Simulation summary

| Formula | Symmetry | Case | observed | Theory | Remark | Result |
|---|---|---|---|---|---|---|
| Ta2NbSb | Ama2 | - | - | SevenNet-0 (machine-learned potential) | - | formation energy from the elements -0.15 eV atom⁻¹ |
| NbMoGe2 | #156 | - | - | HSE12s | - | volume 16.2 Å3/atom |
| Ba2IrZnN | #123 | - | - | PBEsol | - | volume 24.4 Å3/atom |
| Y2SeS2 | C2/c | - | - | HSE06 | doubtful: it includes the strain energy of another functional's geometry | alloy formation enthalpy from the C2/c parent compounds Y2Se3 and Y2S3 -9.749 meV/atom |
| CdHgTe2 | #160 | - | - | HISS | - | calculated lowest direct band-gap energy E_dir 0.867 eV |
| ZrCu3S4 | I-42m | - | - | HSE06 | - | formation energy from the elements -0.72 eV atom⁻¹ |
| MgGePAs | #24 | - | - | r2SCAN | - | volume 23.3 Å3/atom |
| CdZn4Se3Te2 | Imm2 | - | - | PBEsol | - | electron effective mass m* 0.08 m0 |
| NaAu3TiTe4 | P-43m | - | - | HSE06 | - | calculated band gap 1.41 eV |
| In4N3P | #8 | - | - | r2SCAN | - | formation energy from the elements -0.02 eV atom⁻¹ |
| CsNdS2 | #194 | at a pressure of 1 GPa | - | PBEsol | - | volume 28.9 Å3/atom |
| CaCdSe2 | #123 | with the lattice vectors of CaMgSe2 | - | rev-vdW-DF2 | - | electronic density of states near the Fermi level (within about 0.2 eV) 0.151 states/eV per atom; average electron speed at the Fermi level 3.369 10⁵ m/s |
| AcCuTeO6 | #149 | - | - | HSE06 | - | calculated band gap 2.60 eV |
| Ga5PAs2Sb2 | #44 | - | - | HSE06 | - | calculated lowest direct band-gap energy E_dir 0.816 eV |
| Sc2H2ClBr3 | P3m1 | - | - | HSE06+D3 | - | unit-cell edge length a 3.556 angstrom; c 13.95 angstrom; mass density 3.991 g cm⁻³; mean nearest-neighbor separation 2.388 angstrom |
| Ba2LaTaO6 | #148 | - | - | DD-PBE0 | - | calculated lowest direct band-gap energy E_dir 5.823 eV |
| Cd3HgSSeTe2 | #8 | - | - | HSE06 | doubtful: it includes the strain energy of another functional's geometry | alloy formation enthalpy from the P-42m parent compounds Cd4SSeTe2 and Hg4SSeTe2 2.476 meV/atom |
| Y5ScC4 | #12 | - | - | PBEsol | - | electronic density of states near the Fermi level (within about 0.4 eV) 0.472 states/eV per atom; Hill-averaged shear modulus G_H 29.30 GPa; VRH Young's modulus 75.48 GPa; max. Γ phonon freq. (computed cell) 570.5 cm^-1; alloy formation enthalpy from the P-3m1 parent compounds Y3C2 and Sc3C2 26.33 meV/atom; VRH Poisson's ratio 0.288 |
| CaMn2As2 | #164 | +2% (0001) biaxial strain | - | HSE06 | not the ground state; doubtful | calculated band gap 0.29 eV |
| BF2 | #14 | at a pressure of 4 GPa | BF2 (P21/c): a = 4.826 Å (single crystal, single-crystal X-ray diffraction, on the paper's own axes); BF2 (monoclinic, P21/c) at ambient pressure: density 1.92 g/cm³ (calculated from unit cell) | r2SCAN+D3(BJ) | - | unit-cell edge length a 4.426 angstrom; cell parameter along the b axis 5.920 angstrom; c 6.172 angstrom; mass density 2.510 g cm⁻³; mean nearest-neighbor separation 1.320 angstrom; d_min(F–first shell) 1.317 angstrom |
| CrAu5 | C2/m | - | - | PBEsol | not the ground state | net magnetic moment μ 0.67 μ_B/atom |
| Sr4SiGeO8 | #22 | - | - | r2SCAN | - | average distance between Si and its 4 nearest neighbours 1.650 angstrom |
| Hf2ZrGa3 | #65 | - | - | r2SCAN+SOC | - | volume 18.2 Å3/atom |
| LaY2NC2 | #164 | +2% (0001) biaxial strain | - | r2SCAN+SOC | - | electronic density of states near the Fermi level (within about 0.2 eV) 1.072 states/eV per atom; strain energy per atom 10.07 meV/atom; half-trace of the in-plane stress tensor (compression negative) 4.475 GPa |